Computed values

compound, space group, case, functional, remark, result, lab value
tetragonal LaMg2Zn2, I4/mmm, using the SrMg2Zn2 cell parameters, HISS, -, density of states N(E) averaged over approximately EF ± 0.2 eV 0.632 states/eV per atom, -
GaAl3NAs3, R3m, -, HSE06, -, density of states N(E) averaged over approximately EF ± 0.2 eV 0.034 states/eV per atom, -
monoclinic Al2SiGeP2, Cm, -, HSE06, -, volume 21.0 Å³ per atom, -
tetragonal K2Na2SeTe, P4mm, -, r2SCAN, -, volume 31.9 Å³ per atom, -
orthorhombic CoB, Cmcm, -, LDA, -, computed electronic band gap 0.00 eV, "CoB (Pnma): band gap = 0 eV (a metal, no gap)"
tetragonal BeS, P42/mnm, +3% equibiaxial strain in (001), r2SCAN, -, lowest optical phonon frequency at Γ (imaginary shown as negative) 90.17 1/cm; direction-averaged lattice contribution to the thermal conductivity at 300 K 49.56 W m⁻¹ K⁻¹; basal-plane (⊥ c) lattice thermal conductivity at T = 300 K 39.12 W m⁻¹ K⁻¹; κL along the c axis at 300 K 70.45 W m⁻¹ K⁻¹; average κL at 300 K (isotopically pure) 51.30 W m⁻¹ K⁻¹, -
gamma-InSe, -, "[1-100], [0001] shear strain component = +4.5%", DD-RSH-CAM, -, "computed direct gap Eg,dir 1.459 eV", "unstrained InSe (rhombohedral, R3m): smallest direct gap = 1.35 eV"
Ba3Ca3Bi2SbH3, R32, at 4 GPa, r²SCAN+D3(BJ), -, computed electronic band gap 0.88 eV, -
NaAg2BiBrCl5, P1, -, r²SCAN+rVV10, doubtful: it includes the strain energy of another functional's geometry, formation energy referenced to the R3 phases of NaAg2BiBr6 and NaAg2BiCl6 1.910 meV atom⁻¹, -
rhombohedral In4AlN2Sb3, R3m, using the In4AlN2As3 cell parameters, SevenNet-l3i5 (machine-learned potential), -, lowest optical phonon frequency at Γ (imaginary shown as negative) -27.20 1/cm, -
rhombohedral CdZn3O4, R3m, using the MgZn3O4 cell parameters, HSE06, -, "computed direct gap Eg,dir 1.663 eV", "CdZn3O4 (alloy, P63mc): band gap = 2.46 eV (film, near-band-edge luminescence)"
MgCdHg2Se4, I-42m, +0.8% uniaxial strain along [100], HSE06, without LO-TO splitting, highest optical phonon frequency at Γ 270 1/cm, -
rhombohedral Li2TeBr6, R-3, -, r²SCAN+rVV10, -, ΔEf -1.21 eV atom⁻¹, -
trigonal Zn2SeTe, P3m1, -, Stillinger-Weber (force field), -, bulk modulus 78 GPa, -
NbRhAl2, P4/mmm, -, MACE-MPA-0 (machine-learned potential), -, lowest optical phonon frequency at Γ (imaginary shown as negative) 119.9 1/cm, -
tetragonal Al2BAs3, I-4m2, -1.5% equibiaxial strain in (001), PBEsol, without LO-TO splitting, highest optical phonon frequency at Γ 591 1/cm, -
rhombohedral AgTaCl6, R-3, -, r2SCAN, without LO-TO splitting, highest optical phonon frequency at Γ 377 1/cm, -
rhombohedral TlScF6, R-3, under uniaxial strain of +2.4% in the [0001] direction, M06-SX, -, computed electronic band gap 6.73 eV, -
tetragonal Ag3Pd, I4/mmm, -, r2SCAN, -, volume 16.6 Å³ per atom, -
rhombohedral GePTe3, R-3, -, rVV10, -, density 5.228 g/cm^3; mean NN distance 2.621 Å; lattice parameter a 7.087 Å; cell length c 21.31 Å; average of the 6 shortest interatomic distances from the P site 3.006 Å, -
rhombohedral Hf2SbS, R3m, -, r2SCAN, -, resistivity–mean free path product in the basal plane 12.62 10⁻¹⁶ Ω m²; ρ × λ parallel to the c axis 11.67 10⁻¹⁶ Ω m², -
In4GaAs3Sb2, R3m, +1% biaxial strain in the (11-20) plane, PBEsol, -, volume 30.0 Å³ per atom, -
orthorhombic NaLi2VS2Se2, Cmm2, -, r²SCAN+D3(BJ)-ATM, -, ΔEf -1.16 eV atom⁻¹, -
Nb9Fe2Ru, C2/m, +2% biaxial strain in the (001) plane, r²SCAN+SOC, -, density of states N(E) averaged over approximately EF ± 0.4 eV 0.707 states/eV per atom; strain energy Es 11.48 meV atom⁻¹; average in-plane stress (tensile positive) 5.412 GPa, -
orthorhombic BeHgZnS3, Imm2, "+1.5% biaxial strain parallel to (100), zero out-of-plane strain", HSE06, -, computed electronic band gap 2.22 eV, -
WPd3, I4/mmm, at 2.5 GPa, HSE06, -, density of states N(E) averaged over approximately EF ± 0.2 eV 0.485 states/eV per atom; mean magnitude of the group velocity on the Fermi surface 5.359 10⁵ m/s, -
tetragonal AlNiCu, P4mm, -, vdW-DF-cx, -, density of states N(E) averaged over approximately EF ± 0.2 eV 0.511 states/eV per atom, -
monoclinic MgP4, P21/c, at 5 GPa, r2SCAN, -, volume 18.3 Å³ per atom, MgP4 (P21/c) at ambient pressure: volume = 19.46 Å³/atom (diffraction)
monoclinic Ta5Ru, C2/m, under uniaxial strain of -3% in the [010] direction, HSE06, -, computed electronic band gap 0.00 eV, -
FeB, Cmcm, +1.2% biaxial strain in the (001) plane, r²SCAN+rVV10, -, density of states N(E) averaged over approximately EF ± 0.2 eV 0.472 states/eV per atom; mean magnitude of the group velocity on the Fermi surface 3.798 10⁵ m/s; spin polarisation near the Fermi level -48.63 %; maximum atom-resolved spin moment 2.076 μ_B; strain energy Es 3.709 meV atom⁻¹; average in-plane stress (tensile positive) 6.120 GPa, "unstrained FeB (Pnma): ordered moment = 1.1 μB (for Fe, 4 K, magnetisation)"
tetragonal Ta3ZrW2, P4/mmm, under uniaxial strain of +3% in the [001] direction, PET-OMAD-S (machine-learned potential), -, lowest optical phonon frequency at Γ (imaginary shown as negative) 62.89 1/cm, -
tetragonal ZrVSn, P4/nmm, -, PET-MAD-S 1.6 (machine-learned potential), -, volume 19.8 Å³ per atom, -